DFT results

PET-MAD-S 1.6 (machine-learned potential) gives Ba2ZrNbO6 [P4/mmm] (-3% uniaxial strain along [001]) an average volume per atom of 14.1 Å^3/atom.

PBE gives ordered Ga0.6Al0.4Sb [C2, #5] an average volume per atom of 30.1 Å^3/atom.

SevenNet-0 (machine-learned potential) gives ScBi2FeO6 [R3, #146] (under biaxial strain of +1% in the (0001) plane) an average volume per atom of 13.6 Å^3/atom.

PET-OMAD-S (machine-learned potential) gives ordered Zr0.5Ti0.5Se2 [I-4m2, #119] an average volume per atom of 23.3 Å^3/atom. When Zr0.5Ti0.5Se2 (P2/m) is measured, the volume is 23.13 Å³/atom (diffraction).

PBEsol predicts that lautite (CuAsS) has an average volume per atom of 18.9 Å^3/atom. Experimentally, it has a volume of 19.37 Å³/atom (diffraction).

MACE-MPA-0 (machine-learned potential) predicts that ordered PbS0.25Te0.75 [Pm, #6] has an average volume per atom of 33.9 Å^3/atom.

LDA predicts that BaCO3 [Pnma] has an average volume per atom of 14.3 Å^3/atom. Experimentally, BaCO3 (Pnma) has a volume of 15.19 Å³/atom (diffraction).

MACE-MPA-0+D3(BJ) (machine-learned potential) gives SnGeSiN4 [P21/m] (-1% biaxial strain in the (001) plane) an average volume per atom of 13.0 Å^3/atom.

SevenNet-0 (machine-learned potential) predicts that In2GaAlSe6 [P-6m2, #187] has an average volume per atom of 25.4 Å^3/atom.

MACE-MPA-0 (machine-learned potential) gives Bi2RuFeO6 [R3, #146] an average volume per atom of 13.0 Å^3/atom.

r2SCAN gives nickel disilicide (NiSi2) [Fm-3m, #225] an average volume per atom of 13.0 Å^3/atom. Measurements on NiSi2 (Fm-3m) find a volume of 13.17 Å³/atom (diffraction).

PET-OMat-S (machine-learned potential) gives hcp Ag [P63/mmc] (+1.2% biaxial strain in the (10-10) plane) an average volume per atom of 18.0 Å^3/atom. In the lab, unstrained Ag (P63/mmc) shows a volume of 17.81 Å³/atom (diffraction).

LDA gives ordered Hf0.25Ti0.75O2 [C222, #21] (uniaxially strained by +0.75% along [100]) an average volume per atom of 11.7 Å^3/atom.

r2SCAN gives Ti2WVSi4 [Pmmm, #47] an average volume per atom of 14.0 Å^3/atom.

PBEsol gives Sr2HfZrO6 [Fm-3m, #225] (under 10 GPa) an average volume per atom of 13.3 Å^3/atom.

Stillinger-Weber (force field) predicts that HgZnSSe [P3m1] has an average volume per atom of 23.9 Å^3/atom.

r2SCAN predicts that anatase-type zirconium(IV) oxide (uniaxially strained by +1.5% along [001]) has an average volume per atom of 14.4 Å^3/atom. In the lab, unstrained ZrO2 (P21/c) shows a volume of 11.73 Å³/atom (298 K, diffraction).

PET-OMat-S (machine-learned potential) gives Co3NiSi8 [Pm-3m, #221] (uniaxially strained by +2% along [110]) an average volume per atom of 12.9 Å^3/atom.

PBEsol predicts that NiLiF3 [Pm-3m] (remark: doubtful) has an average volume per atom of 11.5 Å^3/atom.

WC predicts that TlSe-type KInS2 [I4/mcm, #140] has an average volume per atom of 24.9 Å^3/atom. Experimentally, KInS2 (C2/c) has a volume of 27.91 Å³/atom (diffraction).

r2SCAN predicts that KBiO2 [R-3m, #166] (under 5 GPa) has an average volume per atom of 16.4 Å^3/atom. Measurements on KBiO2 (C2/c) at ambient pressure find a volume of 18.92 Å³/atom (diffraction).

PBE predicts that W2C [Pbcn] (-1.6% biaxial strain in the (001) plane) has an average volume per atom of 12.4 Å^3/atom.

PET-OMat-S (machine-learned potential) predicts that Ti4Al2CN [P-3m1, #164] (under 10 GPa) has an average volume per atom of 12.8 Å^3/atom.

PBE gives Rb4Pd3Ni3S8 [C2] (+1% biaxial strain in the (001) plane) an average volume per atom of 25.1 Å^3/atom.

PBE predicts that Ru5Ni [P-6m2, #187] has an average volume per atom of 13.4 Å^3/atom.

MACE-MPA-0 (machine-learned potential) predicts that PdRuSi [P-62m, #189] (under biaxial strain of +1% in the (0001) plane) has an average volume per atom of 14.0 Å^3/atom.

EAM (force field) gives W3Co2Ni [P-3m1, #164] an average volume per atom of 14.2 Å^3/atom.

r2SCAN predicts that HfTa2Nb2Si5 [R3m, #160] has an average volume per atom of 17.3 Å^3/atom.

PBE gives Ca2HfZrO6 [Fm-3m] an average volume per atom of 14.0 Å^3/atom.

LDA predicts that Sc2Ge2S5 [P-3m1, #164] has an average volume per atom of 19.4 Å^3/atom.

PET-OMat-S (machine-learned potential) predicts that RbKS3 [Cmc2_1, #36] (uniaxially strained by +1.5% along [001]) has an average volume per atom of 30.4 Å^3/atom.

rVV10 gives pilsenite (Bi4Te3) [R-3m] an average volume per atom of 36.3 Å^3/atom. In experiments on Bi4Te3 (R-3m), the volume is 34.22 Å³/atom (diffraction).